{"formula": "Hf3AlC2 MAX phase", "sg": "P63/mmc", "xc": "optB88-vdW", "calculated band gap [eV]": 0.0}
{"formula": "SrSi2", "sg": "P4132", "xc": "SevenNet-0 (machine-learned potential)", "volume [Å³/atom]": 24, "experimental value": "volume 23.26 Å³/atom (diffraction)"}
{"formula": "Cu2Ni3O8Sn", "sg": "P63mc", "xc": "PBE+U", "lattice constant a [Å]": 5.945, "lattice constant c [Å]": 9.957}
{"formula": "normal spinel In2MgO4", "case": "under 5 GPa", "xc": "DFT (LDA)", "calculated smallest direct gap [eV]": 2.039}
{"formula": "CsCl-type CsAu", "sg": "Pm-3m", "xc": "DFT-PBE", "volume [Å³/atom]": 41, "experimental value": "volume 38.60 Å³/atom (293 K, diffraction)"}
{"formula": "CdZnO2", "sg": "P3m1", "case": "+1.5% biaxial strain in the (0001) plane", "xc": "HSEsol", "remark": "doubtful: it includes the strain energy of another functional's geometry", "energy relative to the unstrained cell [meV/atom]": 10.88}
{"formula": "C3Ge4Si7", "sg": "Imm2", "xc": "DFT-r2SCAN", "density of states within about 0.4 eV of the Fermi level [states/eV per atom]": 0.085}
{"formula": "ZrTiMo2Si4", "sg": "Pmm2", "xc": "r²SCAN+rVV10", "remark": "doubtful: it includes the strain energy of another functional's geometry", "formation energy [eV/atom]": -0.3}
{"formula": "C2NbSi2Sn", "sg": "Imm2", "case": "under 3 GPa", "xc": "DFT-PBEsol", "density of states within about 0.2 eV of the Fermi level [states/eV per atom]": 0.431}
{"formula": "CeMg", "sg": "Pm-3m", "case": "+0.8% uniaxial strain along [001]", "xc": "DFT-PBEsol", "density [g/cm³]": 5.142, "mean distance to the nearest neighbour [Å]": 3.255, "shortest distance from Mg to its first shell of neighbours [Å]": 3.255, "longest distance from Mg to its first shell of neighbours [Å]": 3.255, "mean transverse strain [%]": -0.346}
{"formula": "Al2Be2PdZn", "sg": "Pm", "xc": "DFT-PBEsol", "density of states within about 0.4 eV of the Fermi level [states/eV per atom]": 0.310}
{"formula": "CLi", "sg": "Immm", "case": "-1.5% (100) biaxial strain", "xc": "DFT-PBEsol", "volume [Å³/atom]": 11, "experimental value": "unstrained CLi (Immm): volume 11.99 Å³/atom (diffraction)"}
{"formula": "rutile HfO2", "case": "+2.4% (001) biaxial strain", "xc": "MACE-MPA-0 (machine-learned potential)", "volume [Å³/atom]": 13, "experimental value": "unstrained HfO2 (P21/c): volume 11.53 Å³/atom (diffraction)"}
{"formula": "As2S3", "case": "sheet, +2% uniaxial strain in its plane, at right angles to a shortest lattice vector", "xc": "HSE06@PBE", "ionization energy [eV]": 6.3}
{"formula": "Mo3Ni", "sg": "Pm-3m", "xc": "DFT-r2SCAN", "volume [Å³/atom]": 14}
{"formula": "Al3As2P", "sg": "P3m1", "case": "biaxially strained by +2.4% in the (0001) plane, cell otherwise fixed", "xc": "GW (G0W0@PBE)", "calculated band gap [eV]": 2.0}
{"formula": "Co5Fe4Ni", "sg": "P4/mmm", "case": "uniaxial strain ∥ [100]: -3%", "xc": "PET-OMat-S (machine-learned potential)", "volume [Å³/atom]": 11}
{"formula": "γ-InSe", "sg": "R3m", "xc": "PET-OMat-S+D3(BJ) (machine-learned potential)", "elastic constant C44 [GPa]": 10.41, "Poisson's ratio (Hill average)": 0.276}
{"formula": "GaAl2N2P", "sg": "P21", "xc": "PBEsol+D3", "calculated smallest direct gap [eV]": 2.653}
{"formula": "AgCuZr4", "sg": "C2/m", "case": "+1.5% (010) biaxial strain", "xc": "DFT-PBEsol", "volume [Å³/atom]": 20}
{"formula": "pre-perovskite O3PbTi", "xc": "DFT-r2SCAN", "calculated band gap [eV]": 2.6}
{"formula": "HfRu2Y", "sg": "P4/mmm", "xc": "PET-MAD-S 1.6 (machine-learned potential)", "remark": "without LO-TO splitting", "highest zone-center phonon frequency [cm-1]": 210}
{"formula": "In3GaSe3S", "sg": "P3m1", "xc": "PBE+D3", "calculated smallest direct gap [eV]": 0.394}
{"formula": "GeS2", "sg": "P42/nmc", "case": "biaxially strained by -4.5% in the (001) plane, cell otherwise fixed", "xc": "DFT (LDA)", "energy relative to the unstrained cell [meV/atom]": 45.25, "mean in-plane stress, positive in tension [GPa]": -8.534}